Computed values

crystal, space group, system, experiment, method, remark, result
zirconium triselenide (ZrSe3), -, "nanosheet, +1.6% in-plane biaxial strain", -, GGA-PBEsol, -, ionization potential 5.37 eV
Co2HfGeSi4, Pm, -, -, GGA-PBE, -, mass per unit volume 6.727 g/cc; mean nearest-neighbour distance 2.327 angstrom; lattice parameter a 5.992 angstrom; lattice parameter b 3.609 angstrom; unit-cell edge length c 6.216 angstrom; interaxial angle β in the conventional cell 117.9 deg
ZnNTe3, C2/m, -, -, PBE+D3(BJ), doubtful, mean nearest-neighbour distance 2.244 angstrom
ordered Mg0.5Zn0.5Te, P3m1, -, -, HSE06@PBE, -, calculated VBM–CBM gap 2.27 eV
SnPbCl4, C2/m, -, -, HSE, -, calculated E_g (direct) 3.666 eV
ordered CdS0.5Se0.5, P3m1, +2.25% (0001) biaxial strain, -, PBE+D4, -, V/N 27.6 Å³ per atom
α-NaAlO2, R-3m, +2.4% biaxial strain in the (0001) plane, -, GGA-PBE, -, calculated VBM–CBM gap 4.26 eV
InBGaAl2As5, R3m, -, -, r²SCAN, -, E_form -0.27 eV/atom
Ge4SSe2Te, Pm, +1% (001) biaxial strain, -, GW (G₀W₀@PBE), -, calculated E_g (direct) 1.018 eV
Al3B3N5Sb, Amm2, -, -, PET-MAD-S 1.6 (machine-learned potential), doubtful: it includes the strain energy of another functional's geometry, E_form -0.43 eV/atom
Sn2SiGeO8, Immm, -, -, PBE0@PBE, -, calculated E_g (direct) 3.610 eV
GaIn2P3, I-4m2, -3% (001) biaxial strain, -, HSE06@PBE, -, calculated E_g (direct) 1.673 eV
Sn2HfBa3O9, P4/mmm, -, -, GGA-PBEsol, doubtful, directionally averaged hole effective mass (harmonic mean) 1.794 m₀
ordered InP0.5As0.5, P-4m2, -, -, GW (G₀W₀@PBE), -, calculated E_g (direct) 0.743 eV
Sn5Si7, Cm, -1% (001) biaxial strain, -, r²SCAN, -, "electronic DOS in a window of about ±0.4 eV centered on the Fermi energy 0.066 states/eV per atom; E(ε) − E(0) 2.386 meV/atom; average in-plane normal stress (+ tensile, − compressive) -1.469 GPa"
rhenium ditelluride (ReTe2), Pa-3, -, -, MACE-MPA-0 (machine-learned potential), doubtful: it includes the strain energy of another functional's geometry, E_form 0.20 eV/atom
Cu3Au-type La3In, Pm-3m, -, -, PBE+D3(BJ), doubtful, Fermi velocity averaged over the Fermi surface 2.996 10⁵ m/s
α-Sn, Fd-3m, -, "C11 69 GPa (cubic, single crystal), C12 29.3 GPa (semiconducting form), C44 36.2 GPa (gray tin); Sn (I41/amd): shear modulus 19 GPa (single crystal), Young's modulus 55 GPa (298 K)", rVV10, -, electronic DOS in a window of about ±0.2 eV centered on the Fermi energy 0.117 states/eV per atom; arithmetic mean of the Voigt and Reuss shear moduli 18.39 GPa; Hill Young's modulus E_H 47.01 GPa; C11 51.91 GPa; C12 27.02 GPa; C44 23.90 GPa
β-trisilicon tetranitride, -, uniaxial [0001] strain of +0.75%, unstrained Si3N4 (P63/m): volume 10.42 Å³/atom (diffraction), GGA-PBE, -, V/N 10.7 Å³ per atom
Hf2CaPbO6, I-42m, -, -, GGA-PBE, -, E_form -2.97 eV/atom
SnSi3C2Ge2, Pmm2, "+3% biaxial strain in the (001) plane, other dimensions held", -, GGA-PBEsol, -, "electronic DOS in a window of about ±0.2 eV centered on the Fermi energy 0.238 states/eV per atom; E(ε) − E(0) 20.03 meV/atom; average in-plane normal stress (+ tensile, − compressive) 6.098 GPa"
Fe2MoB4, Immm, +0.75% (100) biaxial strain, -, LDA, -, calculated VBM–CBM gap 0.00 eV
clinoenstatite (magnesium metasilicate), -, -, -, r²SCAN, doubtful, directionally averaged hole effective mass (harmonic mean) 6.159 m₀
NbTaC, P2/m, -, -, PET-OMat-S (machine-learned potential), without LO-TO splitting, highest Γ-point phonon frequency 662 cm⁻¹